Simulation summary

formula  symmetry  case  functional  remark  top optical phonon [cm⁻¹]  observed
Mg3ZnSe3Te  Pm, monoclinic  on the lattice of Cd3ZnSe3Te  PBEsol  without LO-TO splitting  277  -
MgHg2Te3  Imm2, orthorhombic  -  HSE06  without LO-TO splitting  245  -
HfS2 (hafnium disulfide)  R-3m, rhombohedral  -  optB88-vdW  without LO-TO splitting  334  HfS2 (P-3m1): highest zone-centre phonon 336 cm⁻¹ (single crystal, Raman scattering)
alpha-cobalt  P63/mmc, hexagonal  +1.5% shear strain between [1-100] and [0001]  PET-OMat-S (machine-learned potential)  without LO-TO splitting  265  -